DFT results

Within r2SCAN+D4, Cl4H2NS3 (P1, no. 1) is found to have a mean atomic volume of 22.2 Å^3/atom.

In experiments on Cu2KSe4Ta (Ama2), the volume is 25.52 Å³/atom (diffraction). Cu2KSe4Ta (Ama2, no. 40) was studied in r2SCAN+rVV10, where its mean atomic volume equals 25.3 Å^3/atom.

Within r2SCAN+rVV10, Br2Pt2Se (C2/c, no. 15) is found to have a mean atomic volume of 24.1 Å^3/atom.

AgF3Li (P21/c, no. 14) was studied in r²SCAN, where its mean atomic volume equals 13.0 Å^3/atom.

Within r²SCAN, GeIn6Sm (Pmma, no. 51) is found to have a mean atomic volume of 25.5 Å^3/atom.

Within r²SCAN, GaLa2O6Sc (R-3, no. 148) is found to have a mean atomic volume of 12.5 Å^3/atom.

Within r2SCAN+rVV10, MgPuO2(OH)4·2H2O (C2/m, no. 12) is found to have a mean atomic volume of 9.2 Å^3/atom.

SeTe3W2 (Pmn21, no. 31) (nonmagnetic calculation) was studied in r2SCAN+rVV10, where its mean atomic volume equals 25.2 Å^3/atom.

Within r2SCAN+rVV10, As2O11Si4 (Cm, no. 8) is found to have a mean atomic volume of 15.6 Å^3/atom.

Within HSE06, NaLaGe (Pnma) is found to have a mean atomic volume of 27.3 Å^3/atom.

Within r2SCAN+rVV10, O31Se15Sr (Pm, no. 6) is found to have a mean atomic volume of 14.3 Å^3/atom.

Within r²SCAN, BiCuGdO4 (Cmcm, no. 63) is found to have a mean atomic volume of 13.2 Å^3/atom.

zirconium nitride iodide (P-3m1, no. 164) was studied in r²SCAN, where its mean atomic volume equals 21.9 Å^3/atom.

Al2SbAsO6 (R3) was studied in rev-vdW-DF2, where its mean atomic volume equals 13.4 Å^3/atom.

Within r²SCAN, Fe11Si6Y2 (R-3m, no. 166) is found to have a mean atomic volume of 13.2 Å^3/atom.

Within r2SCAN+D4, PtS2Se2Zr (R-3m, no. 166) is found to have a mean atomic volume of 23.2 Å^3/atom.